We ran r2SCAN+rVV10 on SbICl6 [P-1] and found that its formation energy is -0.71 eV/atom.
We ran r2SCAN+U on BaCo(PO4)F [P212121, No. 19] and found that its formation energy is -2.80 eV/atom.
We ran r2SCAN+rVV10 on C14H14Cu2I2N4 [C2/c] and found that its formation energy is -0.02 eV/atom.
When AgBi(SeO4)2 [I-4, No. 82] is calculated with r²SCAN, the formation energy is -0.80 eV/atom.
When Pa2ZrSe6 [C2/m, No. 12] is calculated with r2SCAN+rVV10, the formation energy is -1.52 eV/atom.
When skinnerite (Cu3SbS3) is calculated with r²SCAN, the formation energy is -0.27 eV/atom. When it is measured, the formation enthalpy is -219 kJ/mol (powder, 298 K, EMF with a Cu+ solid electrolyte).
We ran r²SCAN on Ba2AcNbO6 [R-3] and found that its formation energy is -3.24 eV/atom.
When NiMn(PO4)2 [R3] is calculated with r2SCAN+U, the formation energy is -2.09 eV/atom.
When C11H8Br2 [P21, No. 4] is calculated with r2SCAN+rVV10, the formation energy is 0.13 eV/atom.
When MnGaAl [Amm2] is calculated with r²SCAN, the formation energy is -0.17 eV/atom.
We ran r2SCAN+rVV10 on Cs2MgS2 [Ibam, No. 72] and found that its formation energy is -1.55 eV/atom.
We ran r2SCAN+rVV10 on Rb2Ag2HfTe4 [C222, No. 21] and found that its formation energy is -0.86 eV/atom.
We ran r²SCAN on Mg3Ag4In2 [P-3m1, No. 164] and found that its formation energy is -0.15 eV/atom.
We ran r²SCAN on Ni3Sn2Se2 [R-3m, No. 166] and found that its formation energy is -0.26 eV/atom.
We ran r²SCAN on Ce3NiS6 [Cmc21, No. 36] and found that its formation energy is -1.90 eV/atom.
When KTlGeSe2S [C2/m, No. 12] is calculated with r2SCAN+rVV10, the formation energy is -0.76 eV/atom.